Computed values

Task: estimate the r2SCAN+rVV10 result for K3WOHS4 (Pmn2_1).
Answer: calculated band gap 2.57 eV

Q: What does HSE06 give for alpha-Sr3(PO4)2?
A: The calculated band gap is 7.44 eV.

Q: What does r2SCAN+U give for double perovskite Ba2MnReO6?
A: The magnetic moment is 0.40 μB/atom.
As measured, it has a saturation moment per atom of 0.391 μB.

Task: estimate the r2SCAN result for Na2O2 (sodium oxide) (P-62m).
Answer: density 2.67 g/cm³, energy above competing phases -83 meV/atom and cohesive energy 3.16 eV/atom
In the lab, Na2O2 (P-62m) shows a density of 2.6 g/cm³ (hexagonal).

Q: What does HSE06 give for Ba2Cu2H5Br (P6_3/mmc)?
A: The calculated least direct gap is 3.28 eV.

Q: What does r2SCAN give for Ba2HfSe4 (I4/mmm)?
A: The shear modulus is 27 GPa and the Young's modulus is 68 GPa.

Q: What does rev-vdW-DF2 give for Au4I3Cl (Cmm2)?
A: The volume is 30.8 Å³/atom.

Q: What does PBEsol, harmonic give for Pb2MgF6 (lead magnesium fluoride) (I4/mmm)?
A: The lowest optical phonon at Γ (negative if imaginary) by PBEsol is -53 cm⁻¹, the highest phonon at Γ without the LO shift by PBEsol is 551 cm⁻¹, the lowest phonon among the waves that double the cell (negative if imaginary) by PBEsol is -97 cm⁻¹, the most imaginary phonon (negative, or 0 if there is none) by PBEsol is -98 cm⁻¹ and the top of the phonon spectrum by PBEsol is 577 cm⁻¹.

Q: What does r2SCAN give for CsLi4CrTe4 (Imma)?
A: The calculated least direct gap is 0.56 eV.

Q: What does r2SCAN+D4 give for (C4H8Se2)(C2I2) (C2/m)?
A: The density is 2.84 g/cm³ and the energy above competing phases is 321 meV/atom.

Q: What does r2SCAN give for K2Cu(CO3)2 (Fdd2)?
A: The magnetic moment is 0.09 μB/atom.

Q: What does PBE give for Zr4NbGa3 intermetallic (I4/mcm)?
A: The formation energy is -0.51 eV/atom.

Task: estimate the the learned potential PET-MAD, at its own relaxed structure and not DFT's result for MgSnO4H2 (P1).
Answer: volume in a learned potential, at its own relaxed structure 10.06 Å³ per atom, formation energy in a learned potential, at its own relaxed structures -1.869 eV per atom and energy above rivals in a learned potential, at its own relaxed structures 2 meV per atom

Q: What does PBE give for MgWPt8 (P4/m)?
A: The formation energy is -0.30 eV/atom.

Task: estimate the r2SCAN result for Ca5Pd9B2Bi2 (P-6m2).
Answer: density 7.86 g/cm³, energy above competing phases 69 meV/atom, cohesive energy 4.25 eV/atom and states at Fermi level 0.08 per eV per atom

Q: What does r2SCAN give for Ba4Fe3ZrO12 (Im-3)?
A: The volume is 13.0 Å³/atom.